Simulation summary

compound; symmetry; case; theory; remark; result; lab value
GaAl2As2Sb; Imm2; +2.4% biaxial strain in the (010) plane; hybrid DFT (HSE06); -; calculated Eg 1.59 eV; -
KPtO6I; P312; +1.5% isotropic strain within the (11-20) plane; MACE-MPA-0+D3(BJ) (machine-learned potential); -; "elastic strain energy 2.004 meV atom⁻¹; ⟨σ∥⟩ (tension positive) 1.346 GPa"; -
hexagonal InFeO3; -; at p = 12 GPa; DFT (r2SCAN); not the ground state; "a 3.298 Å; cell length c 11.90 Å; D_calc 6.475 g/cm3; mean NN distance 1.977 Å; minimum first-shell distance around Fe 1.904 Å; largest Fe–ligand distance in the first coordination shell 1.959 Å"; InFeO3 (P63/mmc) at ambient pressure: a = 3.326, c = 12.191 Å (298 K, synchrotron X-ray powder diffraction)
Sn2Ge4SeTe5; P3m1; -; DFT (r2SCAN); -; Debye temperature from elastic constants 201.0 K; -
zinc-blende mercuric sulfide; -; +3% isotropic strain within the (001) plane; DFT (PBEsol); -; V/N 25.8 Å3/atom; unstrained HgS (F-43m): volume = 25.05 Å³/atom (diffraction)
Hg3SeTe2; I-4m2; -2.25% strain applied along the [100] axis; DFT (PBEsol); -; "elastic strain energy 2.031 meV atom⁻¹; uniaxial stress (+ tensile, − compressive) -0.909 GPa"; -
SrScZn2Ga2; P-3m1; -; DFT (r2SCAN); -; "phonon contribution to the basal-plane electrical resistivity at 300 K 21.45 μΩ-cm; phonon contribution to the c-axis resistivity at 300 K 46.41 μΩ-cm; e-ph coupling constant 0.345; average distance an electron travels between collisions at 300 K 8.639 nm"; -
BaRhGe3; I4mm; -; hybrid DFT (HSE06); -; calculated Eg 0.00 eV; -
In3Te; R-3m; -; DFT (r2SCAN); -; "phonon contribution to the basal-plane electrical resistivity at 300 K 25.60 μΩ-cm; phonon contribution to the c-axis resistivity at 300 K 22.91 μΩ-cm; e-ph coupling constant 0.778; average distance an electron travels between collisions at 300 K 6.317 nm"; -
In6Te5S; Cm; -; PET-OMAD-S+D3(BJ) (machine-learned potential); -; compression modulus 29 GPa; -
IrRh3; P-6m2; -; rSCAN; -; "N(E) within ~0.2 eV of EF 1.489 states/eV per atom; average vF 4.109 10⁵ m/s"; -
AuZn5; P-62m; at p = 10 GPa; WC; -; N(E) within ~0.2 eV of EF 0.142 states/eV per atom; -
TiZrW2Si2; I4mm; -; hybrid DFT (HSE06); without LO-TO splitting; highest Γ-point phonon frequency 405 cm-1; -
Ag2Ga2TeSe3; C2; -; hybrid DFT (HSE06); -; average distance d_avg from Ga to the 4 nearest atoms 2.480 Å; -
dimanganese antimonide; P4/nmm; -; DFT (PBEsol); not the ground state; calculated Eg 0.00 eV; -
RbCsAgAu3P2; Cm; -; DFT (PBEsol); -; compression modulus 34 GPa; -